| crystal | symmetry | case | theory | remark | highest optical phonon frequency at Γ [cm^-1] | experiment |
|---|---|---|---|---|---|---|
| TaSnS2 | P63/mmc | - | DFT-PBE | without LO-TO splitting | 377 | - |
| ordered Ba0.5Ca0.5TiO3 | Fm-3m | (110) in-plane biaxial strain of +1% | PET-OMAD-S (machine-learned potential) | without LO-TO splitting | 783 | - |
| Ni3Os | I4/mmm | - | DFT-PBE | without LO-TO splitting | 266 | - |
| Mg3Ag2Se4 | P-43m | - | LAK | without LO-TO splitting | 274 | - |
| Sc3Ga2AlN6 | Cm | - | SevenNet-l3i5+D3(BJ) (machine-learned potential) | without LO-TO splitting | 683 | - |
| VCo4Ni3Si4 | Pm | - | PET-OMat-S (machine-learned potential) | without LO-TO splitting | 428 | - |
| zirconium disulphide (ZrS2) | Pca21 | uniaxially strained by -0.75% along [100] | DFT-PBEsol | without LO-TO splitting | 380 | unstrained ZrS2 (P-3m1): highest zone-centre phonon = 335 cm⁻¹ (Raman at room temperature) |
| cubic boron nitride | - | P = 4.5 GPa | r²SCAN+D3(BJ) | without LO-TO splitting | 1067 | BN (F-43m) at ambient pressure: highest zone-centre phonon = 1054 cm⁻¹ |
| ordered GaP0.5As0.5 | P-4m2 | at the lattice parameters of In2PAs | PET-OMat-S (machine-learned potential) | without LO-TO splitting | 249 | - |
| Zr3Ge3N8 | R-3m | - | DFT-PBEsol | without LO-TO splitting | 826 | - |
| SnGeS3Se | P1 | - | DFT (LDA) | without LO-TO splitting | 381 | - |
| PTaO4 | Cmcm | at the lattice parameters of PVO4 | DFT-PBE | without LO-TO splitting | 1067 | - |
| ordered HfS0.5Se1.5 | P3m1 | - | r²SCAN+rVV10 | without LO-TO splitting | 307 | - |
| ordered Ge0.25Si0.75O2 | C2/m | - | DFT-PBEsol | without LO-TO splitting | 897 | - |
| Cs2PbGeCl6 | P4/mmm | - | PET-OMat-S (machine-learned potential) | without LO-TO splitting | 230 | - |
| ordered Hf0.5Zr0.5C | P4/mmm | under uniaxial strain of -4.5% in the [100] direction, other dimensions fixed | PET-OMAD-S (machine-learned potential) | without LO-TO splitting | 559 | - |
| Ti3VSi2Ge2 | Pmmm | at 12 GPa | DFT-PBE | without LO-TO splitting | 390 | - |
| titanium(IV) oxide-II | - | - | vdW-DF-C09 | without LO-TO splitting | 815 | TiO2 (rutile, P42/mnm): highest zone-centre phonon = 826 cm⁻¹ (Raman) |
| Ba2ZrSnO6 | P4/mmm | +3.6% biaxial strain in the (110) plane, other dimensions held | DFT-PBEsol | without LO-TO splitting | 696 | - |
| alpha-quartz germanium(IV) oxide | P3221 | (0001) in-plane biaxial strain of +2% | DFT-PBEsol | without LO-TO splitting | 906 | unstrained GeO2 (P3121): highest zone-centre phonon = 960 cm⁻¹ (Raman) |
| cobaltous bromide (CoBr2) | - | isolated sheet | PET-OMat-S (machine-learned potential) | without LO-TO splitting | 190 | - |
| CdCl2-type nickelous chloride | - | (0001) biaxial strain, ε∥ = -4.5%, ε⊥ = 0 | DFT (LDA) | without LO-TO splitting | 301 | - |
| AsAl2BN4 | Cm | - | PBE+D3(BJ) | without LO-TO splitting | 911 | - |
| LaAl2Ge2 | P-3m1 | -1.5% biaxial strain in the (0001) plane | DFT-PBEsol | without LO-TO splitting | 308 | - |